Computed values

We ran WC on carbon substituting for nitrogen (site 1 of 2) in β-Ge₃N₄ [P6₃/m] (1 in 16) and found that its theoretical widest gap near the Fermi level is 1.167 eV and its theoretical gap between filled and empty levels is 0.554 eV.
We ran optB88-vdW on Ge4SSe2Te [Pm] and found that its theoretical widest gap near the Fermi level is 0.711 eV and its theoretical gap between filled and empty levels is 0.711 eV.
When BaSrTi2O6 [Pm] is calculated with HSE06, the theoretical widest gap near the Fermi level is 3.361 eV and the theoretical gap between filled and empty levels is 3.361 eV. Experiment gives Ba0.5Sr0.5TiO3 (alloy, Pm-3m) an optical gap of 3.2 eV (film, spin-coated at 8000 rpm on Si(100), annealed 850 C, reflectance Tauc plot).
We ran RPBE on sulfur substituting for nitrogen (site 2 of 4) in α-Si₃N₄ (1 in 16) and found that its theoretical widest gap near the Fermi level is 3.236 eV and its theoretical gap between filled and empty levels is 0.000 eV. Experimentally, undoped Si3N4 (P31c) has an optical gap of 5.6 eV (powder, diffuse reflectance edge).
We ran HSE06@PBE on Si₃C₅ [P4̄3m] and found that its theoretical widest gap near the Fermi level is 2.276 eV and its theoretical gap between filled and empty levels is 2.276 eV.
When Ge₅Si₃ [P3m1] is calculated with HSE06@PBE, the theoretical widest gap near the Fermi level is 0.901 eV and the theoretical gap between filled and empty levels is 0.901 eV.
When CaMgF₄ [P4/mmm] is calculated with HSE06@PBE, the theoretical widest gap near the Fermi level is 8.338 eV and the theoretical gap between filled and empty levels is 8.338 eV.
When BaBe₃O₄ [P6̄2c] is calculated with HSE06, the theoretical widest gap near the Fermi level is 5.846 eV and the theoretical gap between filled and empty levels is 5.846 eV.
We ran HSE06@PBE on arsenic substituting for nitrogen (site 3 of 4) in Ga₃AlN₄ [P3m1] (1 in 16) and found that its theoretical widest gap near the Fermi level is 1.677 eV and its theoretical gap between filled and empty levels is 1.677 eV. Experimentally, Al0.25Ga0.75N (alloy) has an optical gap of 4.2 eV (film, nanostructure, 10 K, approximate absorption edge, waveguide layer in GaN quantum dot heterostructure, photoluminescence excitation).
When neutral antisite sulfur on the tellurium sublattice (site 4 of 5) in Sb₄STe₅ [P1] (30-atom cell) is calculated with PBE+D3(BJ), the theoretical widest gap near the Fermi level is 0.315 eV and the theoretical gap between filled and empty levels is 0.315 eV.
When the neutral sulfur vacancy in WMoS₂Se₂ [P6̄m2] (under -1.5% of biaxial strain in the (0001) plane (on the ordered crystal's own axes), 24-atom cell) is calculated with PBE, the theoretical widest gap near the Fermi level is 0.418 eV and the theoretical gap between filled and empty levels is 0.418 eV. Experiment gives WMoS2Se2 (alloy, P63/mmc) an optical gap of 1.74 eV (nanostructure, UV-Vis absorbance).
We ran PBEsol on the neutral zirconium vacancy in Ba₂ZrTiO₆ [Fm3̄m] (40-atom cell) (remark: doubtful: the moment doesn't fit the electron count, so bands are partly filled on this k-mesh) and found that its theoretical widest gap near the Fermi level is 2.259 eV and its theoretical gap between filled and empty levels is 0.000 eV. In the lab, undoped Ba2ZrTiO6 (alloy, Pm-3m) shows a band gap of 3.3 eV (diffuse reflectance).